When MgRb₂GeTe₄ (space group I4̄2m, No. 121) (+1.6% biaxial strain in the (100) plane) is calculated with r2SCAN, the V/N is 36.7 Å³/atom.

We ran PET-OMat-S (machine-learned potential) on ordered Ge₀.₁₂₅Si₀.₈₇₅ (space group P4̄m2, No. 115) (+3% biaxial strain in the (001) plane) and found that its κl,avg (300 K) is 55.61 W/(m·K), its lattice thermal conductivity perpendicular to the c axis at 300 K is 67.26 W/(m·K), its c-axis κ_lat at 300 K is 32.31 W/(m·K) and its isotopically pure lattice thermal conductivity κ_pure at 300 K, averaged over x, y and z is 60.90 W/(m·K).

When TiCoCuAl (space group Pmmm) is calculated with LDA, the density of states N(E) averaged over approximately EF ± 0.2 eV is 0.796 states/eV per atom and the mean carrier speed at the Fermi energy is 3.287 10⁵ m/s.

We ran PBEsol on Cu₂PdFe (space group P4mm, No. 99) and found that its compression modulus is 178 GPa.

We ran HSE06 on Al₄Ru₃Fe (space group P4/mmm, No. 123) and found that its transverse elastic wave velocity in the polycrystal is 3.538 km/s and its elastic Debye temperature θD is 490.9 K.

We ran PBEsol on β-beryllia (at 5 GPa) and found that its V/N is 7.0 Å³/atom. Experimentally, BeO (P42/mnm) at ambient pressure has a volume of 6.97 Å³/atom (diffraction).

When Mo4WRu3 (space group P4/mmm) (on the lattice of Ti4WRu3) is calculated with AM05, the density of states N(E) averaged over approximately EF ± 0.2 eV is 1.637 states/eV per atom.

We ran rev-vdW-DF2 on Pd₂Zr₂Ca (space group I4/mmm, No. 139) and found that its density of states N(E) averaged over approximately EF ± 0.2 eV is 0.641 states/eV per atom.

When SrMgAg (space group I4/mmm) is calculated with WC, the ΔHf is -0.25 eV/atom.

We ran PET-OMAD-S+D3(BJ) (machine-learned potential) on Na2HgBr2Cl2 (space group Cmmm) and found that its largest normal-mode wavenumber at the simulation cell's Brillouin-zone center is 211.0 cm⁻¹.

When CuVN (space group P4/nmm, No. 129) (at 12 GPa) is calculated with CHGNet 0.3.0 (machine-learned potential) (remark: without LO-TO splitting), the highest-frequency Γ mode without LO–TO splitting is 564 cm⁻¹.

We ran PBEsol on SrGeN₂ (space group I4̄2d, No. 122) (remark: without LO-TO splitting) and found that its highest-frequency Γ mode without LO–TO splitting is 759 cm⁻¹.

We ran PBEsol on BaCaW2O8 (space group I-4) and found that its V/N is 14.7 Å³/atom.

We ran HSE06 on Mg2Cu3Sb (space group P-3m1) and found that its lowest optical phonon frequency at Γ (imaginary shown as negative) is 47.32 cm⁻¹.

When Al₂CuSc (space group P4/mmm, No. 123) is calculated with HSE06 (remark: without LO-TO splitting), the highest-frequency Γ mode without LO–TO splitting is 355 cm⁻¹.

We ran PET-OMat-S (machine-learned potential) on BiMgKBr₆ (space group P312, No. 149) and found that its ΔHf is -1.38 eV/atom.

We ran PBEsol on Al₂GaAs₂Sb (space group I4̄m2, No. 119) (+1.5% uniaxial strain along [100]) (remark: without LO-TO splitting) and found that its highest-frequency Γ mode without LO–TO splitting is 360 cm⁻¹.

When MnFe2Ni (space group I4/mmm) is calculated with PBEsol (remark: doubtful), the theoretical VBM–CBM gap is 0.00 eV.

When BiEu₂Na₃S₆ (space group C2/m, No. 12) is calculated with PBEsol, the V/N is 23.2 Å³/atom.

When La₄SeO₃ (space group Pm3̄m, No. 221) is calculated with PBEsol, the theoretical VBM–CBM gap is 0.00 eV.

When WZn₂CdAs₄ (space group I4̄2m, No. 121) (on the lattice of MgZn2WAs4) is calculated with HSE06, the density of states N(E) averaged over approximately EF ± 0.2 eV is 0.064 states/eV per atom.

We ran HSE06 on Pb₃S₂Se (space group P4/mmm, No. 123) (remark: doubtful: it includes the strain energy of another functional's geometry) and found that its ΔHf is -0.56 eV/atom.

We ran LDA on ScAs3Te6 (space group R3m) and found that its elastic constant C13 is 27.59 GPa, its elastic constant C33 is 52.03 GPa, its elastic constant C44 is 29.47 GPa and its Voigt-Reuss-Hill Poisson ratio ν_VRH is 0.241.

When ordered Ga₀.₅Al₀.₅N (space group I4̄2d, No. 122) is calculated with DD-RSH-CAM, the theoretical VBM–CBM gap is 4.79 eV.

When RuHfZr (space group I4mm, No. 107) is calculated with HSE12s, the density of states N(E) averaged over approximately EF ± 0.2 eV is 0.764 states/eV per atom and the mean carrier speed at the Fermi energy is 4.115 10⁵ m/s.

We ran PET-OMat-S (machine-learned potential) on GeSiO4 (space group Cmmm) and found that its V/N is 8.9 Å³/atom.

We ran r2SCAN on AlTlZnS₄ (space group I4̄, No. 82) and found that its density is 4.413 g/cm³, its mean distance to the closest neighbouring atom is 2.320 Å, its a-axis lattice constant is 5.325 Å, its cell parameter along the c axis is 11.28 Å and its ⟨d⟩ from the Tl site to its 4 NNs is 2.546 Å.

When silver tantalate (AgTaO₃) (space group C2/m, No. 12) (+1.6% biaxial strain in the (010) plane, other dimensions held) is calculated with PBEsol, the εs is 13.8. Experimentally, unstrained AgTaO3 (R3c) has a static permittivity of 150 (powder, dielectric measurement at 1 MHz).

We ran HISS on Ga₂Ni₂RuCuV₂ (space group C222, No. 21) (remark: doubtful: it relaxed to a cell whose proportions differ from the given one's by over 8%) and found that its V/N is 12.4 Å³/atom.

When Nb2Cu3 (space group Immm) (on the lattice of Nb2Pd3) is calculated with r2SCAN, the density of states N(E) averaged over approximately EF ± 0.2 eV is 0.769 states/eV per atom.

We ran PBEsol on zinc-blende Si₀.₅Ge₀.₅ (space group F4̄3m, No. 216) (remark: without LO-TO splitting) and found that its highest-frequency Γ mode without LO–TO splitting is 410 cm⁻¹. Experiment gives Si0.5Ge0.5 (diamond-type random alloy, Fd-3m) a highest zone-centre phonon of 490 cm⁻¹ (film, 300 K, Raman scattering).

When CuLiS (space group F4̄3m, No. 216) is calculated with PBEsol, the lowest optical phonon frequency at Γ (imaginary shown as negative) is 168.2 cm⁻¹ and the signed birefringence (nε − nω) is 0.000.